DFT results

monoclinic BiTaO4 (P2/c) / DFT-r2SCAN / volume per atom 13 Å³ per atom [expt.: BiTaO4 (Pnna): volume 13.72 Å³/atom (diffraction)]
tetragonal Bi2O2ClBr (P4mm) / DFT-r2SCAN / volume per atom 21 Å³ per atom